Computed values

Formula, Space group, Case, Functional, Remark, Result, experiment
AlBNP, P-6m2, +1% uniaxial strain along [11-20], PBE+D3, doubtful: the gap is so narrow that the bands may be crossed or inverted, calculated smallest direct gap 0.466 eV, -
Al6Sb5As, Pm, -3% uniaxial strain along [100], PBEsol, -, distance from Al to its farthest first-shell neighbor 2.677 angstrom; average lateral strain 0.812 %, -
HfTiSi2, Cmmm, -, PBEsol, doubtful, Fermi-surface average of vF 4.046 10⁵ m/s, -
GaY2N3, P3m1, -, PBE, -, mass density 4.947 g/cm3; average nearest-neighbor distance 2.118 angstrom; unit cell dimension a 3.687 angstrom; c lattice constant 16.51 angstrom; mean bond length between the Y site and its 4 nearest neighbours 2.244 angstrom, -
Ag3Zn, Pm-3m, -, PBEsol, -, volume 16.0 Å³/atom, -
Nb3Sn, Pm-3m, -, rSCAN, -, density of states within about 0.2 eV of the Fermi energy 0.951 states/eV per atom, -
MnFe6Pt, P4/mmm, -, PET-OMat-S (machine-learned potential), -, incompressibility 89 GPa, -
Na2Mn2Nb4O13, C2/m, -, PBE+U, -, unit cell dimension a 16.34 angstrom; length of lattice vector b 3.858 angstrom; c lattice constant 9.769 angstrom; β (conventional cell) 98.00 °, -
Hf2TiNbN4, Pmmm, -, MACE-MPA-0 (machine-learned potential), -, volume 11.0 Å³/atom, -
Pb2ZrHfO6, P4mm, -, SevenNet-l3i5 (machine-learned potential), -, formation energy from the elements -2.50 eV atom⁻¹, -
WZ GaAs, -, +2.4% uniaxial strain along [0001], Tersoff (force field), without LO-TO splitting, highest-frequency Γ mode without LO–TO splitting 345 cm^-1, "GaAs (P63mc): highest zone-centre phonon 267 cm⁻¹ (nanostructure, Raman scattering at room temperature)"
Ti6AlBSb, P-6, -, PBE, -, density of states within about 0.2 eV of the Fermi energy 0.658 states/eV per atom, -
HfZr2V2N5, R-3m, +3% biaxial strain in the (11-20) plane, PBEsol, -, c lattice constant 38.23 angstrom; mass density 8.194 g/cm3; average nearest-neighbor distance 2.166 angstrom; min. V–1NN distance 2.092 angstrom; distance from V to its farthest first-shell neighbor 2.254 angstrom; ε⊥ (normal to the (11-20) plane) -2.067 %, -
NaGdSi2O6, P-1, -, PBE+U, -, net spin moment 0.70 μ_B/atom, -
K, Im-3m, -, SevenNet-0 (machine-learned potential), -, isotropic shear modulus μ (Hill approximation) 2.51 GPa; modulus of elasticity (Hill average) 5.37 GPa; elastic constant C11 2.30 GPa; elastic constant C12 1.96 GPa; elastic constant C44 7.58 GPa; Poisson's ratio (Hill) 0.068, "shear modulus 1.3 GPa (bcc), Young's modulus 3.53 GPa (bcc), C11 3.71 GPa (single crystal, 298 K), C12 3.153 GPa (single crystal), C44 1.88 GPa (cubic, single crystal, 295 K), Poisson's ratio 0.35 (bcc)"
Ba6In2NF, Fm-3m, -, PBEsol, -, volume 33.3 Å³/atom, -